Calculated properties

We ran MACE-MPA-0 (machine-learned potential) on trigonal NbMoCN in P3m1 and found that its single-crystal elastic constant C44 is 82.36 GPa, its Hill-averaged Poisson ratio is 0.345, its aggregate compressional wave velocity VP is 7.516 km/s, its polycrystalline transverse sound velocity is 3.655 km/s and its θD^el is 554.7 K.
We ran DFT-LDA on trigonal ordered In0.25Ga0.25Al0.5N in P3m1 and found that its single-crystal elastic constant C33 is 379.6 GPa and its single-crystal elastic constant C44 is 77.02 GPa.
When rhombohedral ordered HgSe0.25Te0.75 in R3m is calculated with MACE-MPA-0+D3(BJ) (machine-learned potential), the single-crystal elastic constant C44 is 10.69 GPa, the Hill-averaged Poisson ratio is 0.358, the aggregate compressional wave velocity VP is 2.692 km/s, the polycrystalline transverse sound velocity is 1.266 km/s and the θD^el is 130.9 K.
We ran GGA-PBE on Cd3ZnSe4 in P21 (+0.5% uniaxial strain along [001]) and found that its average volume per atom is 28 Å³/atom.
When Mo4Re in C2/m (+1% biaxial strain in the (001) plane) is calculated with GGA-PBEsol (remark: doubtful), the ΔE vs. the undeformed cell is 3.998 meV per atom.
We ran GGA-PBE on tetragonal NbGe2 in I4/mmm and found that its density of electronic states g(E) within roughly 0.2 eV on either side of the Fermi level is 0.319 states/eV per atom and its mean Fermi velocity ⟨vF⟩ is 6.804 10⁵ m/s.
We ran GGA-PBEsol on rhombohedral LiNbO3 in R-3 (R3 ordering, 57% unlike pairs) and found that its average volume per atom is 14 Å³/atom. Experiment gives LiNbO3 (R3c) a volume of 10.55 Å³/atom (diffraction).
We ran r2SCAN meta-GGA on 4H-SiC (initial space group P63mc, form 1) and found that its average volume per atom is 10 Å³/atom. Experimentally, SiC (24-layer polytype, R3m) has a volume of 10.37 Å³/atom (diffraction).
We ran GGA-PBEsol on corundum (Al2O3) ((0001) in-plane biaxial strain of -2.4%) and found that its me* is 0.39 m_e.
We ran GGA-PBE on cubic ordered Sc0.75Ga0.25N in Pm-3m (constrained to the Sc3InN4 lattice) and found that its aggregate compressional wave velocity VP is 8.102 km/s, its polycrystalline transverse sound velocity is 5.011 km/s and its θD^el is 720.9 K.
When tetragonal LiCa2LaTi4O12 in I4/mmm is calculated with LAK (remark: doubtful), the hole effective mass mh* harmonically averaged over directions is 1.276 m_e.
When an atomically thin sheet of InSb3Se2Te4 is calculated with PET-OMAD-S (machine-learned potential), the ΔEf is -0.2 eV/atom.
We ran GGA-PBEsol on rhombohedral ScB4As5 in R3m and found that its average volume per atom is 15 Å³/atom.
We ran DFT-LDA on rhombohedral MoSeTe in R3m ((0001) in-plane biaxial strain of +1.2%) (remark: without LO-TO splitting) and found that its highest Γ-point phonon frequency is 318 cm^-1.
We ran GGA-PBEsol on monoclinic GeSiP2O in Cc and found that its static relative permittivity is 12.
We ran PET-MAD-S 1.6+D3(BJ) (machine-learned potential) on marcasite-type RuSb2 in Pnnm and found that its average volume per atom is 21 Å³/atom. Experimentally, it has a volume of 21.05 Å³/atom (diffraction).
When BaSiN2 in R3m is calculated with rSCAN, the hole effective mass mh* harmonically averaged over directions is 1.727 m_e.
We ran HSE06@PBE on hexagonal ordered W0.25Mo0.75Te2 in P-6m2 (uniaxially strained by +3% along [0001]) and found that its calculated energy gap is 1.1 eV.
We ran SevenNet-0 (machine-learned potential) on tetragonal Fe5CoPtCu in P4/mmm and found that its frequency of the lowest Γ-point optical mode (negative values denote imaginary frequencies) is 77.85 cm^-1.
We ran rSCAN on monoclinic NiAl5 in C2/m ((001) in-plane biaxial strain of +3%) and found that its density of electronic states g(E) within roughly 0.2 eV on either side of the Fermi level is 0.380 states/eV per atom.
When wurtzite MgTe (under 3 GPa) is calculated with HSE06 hybrid DFT, the calculated energy gap is 3.5 eV. In the lab, MgTe (β, wurtzite, P63mc) at ambient pressure shows a band gap of 3.49 eV (direct).
We ran GGA-PBEsol on rhombohedral ordered Hf1.5Ti1.5N2 in R32 and found that its density of electronic states g(E) within roughly 0.2 eV on either side of the Fermi level is 0.405 states/eV per atom.
When monoclinic CoNiSi2 in P21 (uniaxially strained by +1% along [001]) is calculated with GGA-PBE, the largest Si–ligand distance in the first coordination shell is 2.813 angstrom and the average Poisson strain is -0.326 %.
When hexagonal ordered Sn0.5Ge0.5 in P63mc (uniaxially strained by -0.8% along [11-20]) is calculated with GGA-PBE, the a-axis lattice constant is 4.388 angstrom, the c-axis lattice parameter is 7.199 angstrom, the density is 5.322 g/cc, the mean nearest-neighbor separation is 2.680 angstrom, the min. Ge–1NN distance is 2.680 angstrom and the largest Ge–ligand distance in the first coordination shell is 2.699 angstrom.